First-principles data

crystal & symmetry & case & functional & remark & result & expt. \\
\hline
LiH4PCO3 & P21/c & - & DFT (LDA) & - & conduction-band effective mass 0.61 mₑ & - \\
GeSi5 & P-3m1 & +2% [0001] uniaxial strain & GLLB-SC & - & reciprocal of the direction-averaged inverse hole effective mass 0.205 mₑ & - \\
Li9Mg2CoO3 & P-3m1 & - & DFT-HSE06 & - & magnetization M 0.08 μB/atom & - \\
HfTi3Sn2 & P-3m1 & - & DFT-PBEsol & - & ΔH_f -0.34 eV atom⁻¹ & - \\
Zr3PtPdNiAl3 & P-62m & - & DFT-PBEsol & - & N(E) within ~0.4 eV of E_F 0.487 states/eV per atom & - \\
Hf2Co3Ni4 & C2/m & - & OFR2 & doubtful: it includes the strain energy of another functional's geometry & ΔH_f -0.40 eV atom⁻¹ & - \\
Gd3RuO7 & Cmcm & -2.25% (010) biaxial strain & DFT-PBEsol & - & volume 12.5 Å³ per atom & unstrained Gd3RuO7 (Cmcm): volume 13.11 Å³/atom (diffraction) \\
CdScBi & P4/nmm & - & DFT-r2SCAN & - & calculated bandgap 0.00 eV & - \\
MgScTa & I4mm & - & MACE-MPA-0 (machine-learned potential) & - & compression modulus 65 GPa & - \\
Al3AuO6 & P-1 & at 4 GPa & SCAN0 & - & calculated lowest direct bandgap 4.755 eV & - \\
HfTiO4 & Pc & - & DFT-PBEsol & - & ΔH_f -3.41 eV atom⁻¹ & HfTiO4 (orthorhombic alpha-PbO2 type, disordered, Pbcn): formation enthalpy -2034 kJ/mol (powder, 298 K, oxide-melt solution calorimetry with tabulated oxide enthalpies) \\
NbGeC2 & P3m1 & - & vdW-DF-cx & doubtful: it includes the strain energy of another functional's geometry & ΔH_f 0.33 eV atom⁻¹ & - \\